Within revPBE, antifluorite dilithium selenide is found to have a calculated band gap of 3.06 eV.
alpha-germanium(II) telluride was studied in WC, where its calculated band gap equals 0.40 eV. Experiment gives GeTe (R3m) a band gap of 0.6 eV (distorted rock salt).
Within HSE06@PBE, BN in F-43m (-2% biaxial strain in the (110) plane) is found to have a calculated band gap of 5.63 eV. When unstrained BN (zincblende, F-43m) is measured, the band gap is 6.4 eV (300 K).
ScGaAlN3 in P3m1 (on the lattice of ScInAlN3) was studied in GW (G₀W₀@PBE), where its calculated band gap equals 2.45 eV.
Na5LiS3 in Imm2, #44 was studied in HSE06@PBE, where its calculated band gap equals 3.64 eV.
Within HSE06, ScPdSb in F-43m, #216 (at the lattice parameters of ScNiSb) is found to have a calculated band gap of 0.58 eV. Experiment gives unstrained ScPdSb (F-43m) a band gap of 0.23 eV.
Within HSE06@PBE, SrMg2N2 in P-3m1 (-0.8% uniaxial strain along [11-20]) is found to have a calculated band gap of 2.99 eV.
rocksalt potassium fluoride (at 6 GPa) was studied in LDA, where its calculated band gap equals 6.76 eV. When KF (Fm-3m) at ambient pressure is measured, the band gap is 11.0 eV.
Within PBE0@PBE, Ga3P2As in I-4m2 is found to have a calculated band gap of 2.75 eV.
brucite-type H2CdO2 (-2.4% biaxial strain parallel to (0001), zero out-of-plane strain) was studied in PBE+D3(BJ), where its calculated band gap equals 1.72 eV. Measurements on H2CdO2 (P-3m1) find a band gap of 4.45 eV (nanostructure, 40 nm, optical absorption).
ordered CdS0.5Te0.5 in P3m1, #156 was studied in PBEsol, where its calculated band gap equals 0.00 eV.
In2S3 in R-3c was studied in HSEsol, where its calculated band gap equals 1.42 eV. When In2S3 (I41/amd) is measured, the band gap is 2.1 eV.
LiInO2 in I41/amd (+1% biaxial strain in the (001) plane) was studied in HSE06@PBE, where its calculated band gap equals 3.34 eV. In the lab, LiInO2 (I41/amd) shows an optical gap of 4.0 eV (from a Tauc plot, at an unstated temperature, by diffuse reflectance, on a powder).
Within GLLB-SC, rocksalt zinc monoxide is found to have a calculated band gap of 2.26 eV. In the lab, ZnO (hexagonal) shows a band gap of 3.3 eV (4 K, direct).
Within GW (G₀W₀@PBE), zinc-blende ZnS in F-43m (+0.8% biaxial strain in the (001) plane) is found to have a calculated band gap of 3.31 eV. Experimentally, unstrained ZnS (cubic, F-43m) has a band gap of 3.68 eV (298 K).
Within HSE06, BaCl2 (barium dichloride) in Fm-3m, #225 (at the lattice parameters of SrCl2) is found to have a calculated band gap of 7.38 eV.